{"formula": "AgNbO3", "sg": "R-3", "experimental value": "AgNbO3 (Pbcm): volume 12.15 Å³/atom (292 K, diffraction)", "xc": "DFT-PBE", "atomic volume [Å^3/atom]": 14}
{"formula": "scandium indium nitride ScInN2", "sg": "No. 123", "case": "(110) surface, thickness t = 6.8 Å", "xc": "DFT-PBEsol", "vacuum work function [eV]": 3.9}
{"formula": "hafnium titanate", "sg": "No. 8", "xc": "DFT-PBE", "cell length a [Å]": 12.89, "b-axis length [Å]": 3.901, "c-axis lattice parameter [Å]": 6.812, "angle between the a and c axes of the conventional cell [°]": 107.3}
{"formula": "Al6As4SbP", "sg": "Cm", "case": "(010) surface, 18.4 Å film", "xc": "PBEsol+D3(BJ)", "electron affinity [eV]": 4.4}
{"formula": "hafnium zirconium tin oxide Hf2ZrSnO8", "sg": "No. 71", "xc": "LAK", "hole effective mass (harmonic mean over directions) [mₑ]": 1.855}
{"formula": "FeNi", "sg": "P-6m2", "case": "(11-20) surface, 8.8 Å film", "xc": "DFT-PBE", "surface energy [J/m2]": 2.2}
{"formula": "orthorhombic silicon diselenide", "case": "with +1.5% equibiaxial strain applied parallel to (100)", "experimental value": "unstrained SiSe2 (phase not stated): band gap 2.4 eV", "xc": "r2SCAN+rVV10", "theoretical max. energy gap near EF [eV]": 1.823, "theoretical ε(lowest unoccupied) − ε(highest occupied) [eV]": 1.823}
{"formula": "Sn2PbSeTe2", "sg": "P3m1", "case": "neutral Sn vacancy (next to 6 Te), 24-atom cell, from the pure elements", "xc": "PET-OMAD-S (machine-learned potential)", "defect formation enthalpy ΔHf [eV]": 1.0}
{"formula": "BaSrHf2Pt4Bi4", "sg": "No. 160", "xc": "DFT-PBEsol", "density [g cm⁻³]": 11.67, "nearest-neighbor distance averaged over all atoms [Å]": 2.780, "cell length a [Å]": 4.647, "c-axis lattice parameter [Å]": 50.19, "average distance between Sr and its 10 nearest neighbours [Å]": 3.290, "average distance between Ba and its 10 nearest neighbours [Å]": 3.488}
{"formula": "Ga4AlP2As3", "sg": "No. 8", "xc": "r2SCAN+D3(BJ)", "remark": "doubtful: it includes the strain energy of another functional's geometry", "formation energy from the elements [eV per atom]": -0.5}
{"formula": "Ta2TiC3", "sg": "P-3m1", "case": "(10-10) surface, 8.2 Å film", "xc": "DFT-PBE", "surface energy [J/m2]": 3.7}
{"formula": "AlGaAs2", "sg": "P3m1", "case": "(11-20) surface, 16.0 Å film", "xc": "DFT-PBEsol", "electron affinity [eV]": 4.1}